[HSE06+D3] Au2N2C2SO [Pm] (remark: without LO-TO splitting): highest zone-center phonon frequency = 2327 cm-1
[r²SCAN+D3(BJ)] C5N4 [R3c, no. 161], pressure: 0.5 GPa (remark: without LO-TO splitting): highest zone-center phonon frequency = 2367 cm-1
[AM05] BiFeLa3 [R3m, no. 160] (remark: without LO-TO splitting): highest zone-center phonon frequency = 146 cm-1
[DFT-r2SCAN] PdCoMn4Nb6 [I4/mmm, no. 139] (remark: without LO-TO splitting): highest zone-center phonon frequency = 259 cm-1
[DFT-PBEsol] CdPb3Sn2Se6 [Pm], at 3 GPa (remark: without LO-TO splitting): highest zone-center phonon frequency = 169 cm-1
[DFT-r2SCAN] Mn3Pb [Fm-3m], on the lattice of Mn3Ge (remark: without LO-TO splitting): highest zone-center phonon frequency = 306 cm-1
[SG4] ordered CsPbICl1.5Br0.5 [Amm2, no. 38], under +3.6% shear between [100] and [001] (remark: without LO-TO splitting): highest zone-center phonon frequency = 216 cm-1
[MACE-MPA-0 (machine-learned potential)] LaMg2Cu2 [I4/mmm] (remark: without LO-TO splitting): highest zone-center phonon frequency = 272 cm-1
[DFT-PBEsol] silicon disulfide [Pna21, no. 33], (001) biaxial strain, ε = -0.75% (remark: without LO-TO splitting): highest zone-center phonon frequency = 563 cm-1; vs lab value: unstrained SiS2 (bulk chain structure of edge-sharing tetrahedra, Ibam): highest zone-centre phonon 630 cm⁻¹ (Raman)
[DFT-PBEsol] InAgNiMg [F-43m, no. 216] (remark: without LO-TO splitting): highest zone-center phonon frequency = 244 cm-1
[PET-OMat-S (machine-learned potential)] HfZrMoN3 [P63mc] (remark: without LO-TO splitting): highest zone-center phonon frequency = 612 cm-1
[DFT-r2SCAN] WTlLu5O12 [P1, no. 1] (remark: without LO-TO splitting): highest zone-center phonon frequency = 819 cm-1
[DFT-r2SCAN] Ga3AlAs2P2 [Cmm2] (remark: without LO-TO splitting): highest zone-center phonon frequency = 421 cm-1
[DFT-HSE06] Nb5Pt [Cmmm] (remark: without LO-TO splitting): highest zone-center phonon frequency = 246 cm-1
[DFT-PBEsol] AlNiCoNb [F-43m, no. 216], pressure: 3 GPa (remark: without LO-TO splitting): highest zone-center phonon frequency = 321 cm-1
[GFN1-xTB (tight binding)] ordered Sn0.1Ge0.3Si0.6 [I-4m2, no. 119], -3% uniaxial strain parallel to [110] (remark: without LO-TO splitting): highest zone-center phonon frequency = 468 cm-1
[MEAM (force field)] L10 FePt [P4/mmm], +3% uniaxial strain along [100], other dimensions held (remark: without LO-TO splitting): highest zone-center phonon frequency = 214 cm-1
[PET-OMat-S (machine-learned potential)] Pd2P [Fm-3m, no. 225], fixed Cu2P cell (remark: without LO-TO splitting): highest zone-center phonon frequency = 356 cm-1
[DFT-PBEsol] Sc3As2Se [Immm, no. 71] (remark: without LO-TO splitting): highest zone-center phonon frequency = 262 cm-1
[DFT-HSE06] PtMoTi2 [Fm-3m, no. 225], fixed Hf2MoPt cell (remark: without LO-TO splitting): highest zone-center phonon frequency = 199 cm-1
[DFT-PBEsol] Zr3Sc3Ru2Pd4 [I4/mmm], +0.8% biaxial strain in the (110) plane (remark: without LO-TO splitting): highest zone-center phonon frequency = 257 cm-1
[DFT-PBEsol] WGeSi [F222, no. 22] (remark: without LO-TO splitting): highest zone-center phonon frequency = 346 cm-1
[MACE-MPA-0 (machine-learned potential)] Nb2Zr2CO3 [Cmmm, no. 65] (remark: doubtful: it relaxed to a cell whose proportions differ from the given one's by over 8%; without LO-TO splitting): highest zone-center phonon frequency = 582 cm-1
[SG4] B2AsN [P-4m2], +0.5% biaxial strain in the (001) plane (remark: without LO-TO splitting): highest zone-center phonon frequency = 828 cm-1
[DFT (LDA)] dinickel phosphide [Fm-3m, no. 225] (remark: without LO-TO splitting): highest zone-center phonon frequency = 382 cm-1
[DFT (LDA)] PbSn4Se5 [I4/m, no. 87] (remark: without LO-TO splitting): highest zone-center phonon frequency = 133 cm-1
[DFT-HSE06] PdCuAl2 [P4/mmm], on the lattice of PdCuZn2 (remark: without LO-TO splitting): highest zone-center phonon frequency = 343 cm-1
[PET-OMAD-S (machine-learned potential)] AlInO3 [R3c, no. 161] (remark: without LO-TO splitting): highest zone-center phonon frequency = 671 cm-1
[DFT-PBEsol] RhMnCaP2 [I-4m2, no. 119], +1% uniaxial strain parallel to [100] (remark: without LO-TO splitting): highest zone-center phonon frequency = 396 cm-1
[SevenNet-0 (machine-learned potential)] YTi2N3 [I4/mmm], at 6 GPa (remark: without LO-TO splitting): highest zone-center phonon frequency = 545 cm-1
[DFT-HSE06] VCuO3 [Cmcm, no. 63] (remark: without LO-TO splitting): highest zone-center phonon frequency = 1042 cm-1
[DFT-r2SCAN] GaTa2C MAX phase [P63/mmc, no. 194] (remark: without LO-TO splitting): highest zone-center phonon frequency = 667 cm-1